Simulation summary

We ran r2SCAN meta-GGA on AlB₂P₃ (Imm2, no. 44) and found that its ΔEf is -0.38 eV/atom.
We ran r2SCAN meta-GGA on Co₂FeSi (Fm3̄m, no. 225) and found that its ΔEf is -0.42 eV/atom. In the lab, Co2FeSi (Fm-3m) shows a formation enthalpy of -154 kJ/mol (powder, 298 K, high-temperature direct synthesis calorimetry).
When HgMnS2 (Pna21) is calculated with r2SCAN meta-GGA, the modulus of rigidity is 16 GPa and the elastic modulus (E) is 45 GPa.
When Pt₂In₂Te₅ (P3m1, no. 156) is calculated with r2SCAN+rVV10, the mass per unit volume is 8.36 g/cm³, the formation energy ΔEcp relative to the most competing phases is 102 meV per atom, the cohesive energy Ec is 3.69 eV/atom and the DOS at the Fermi level is 0.11 per eV per atom.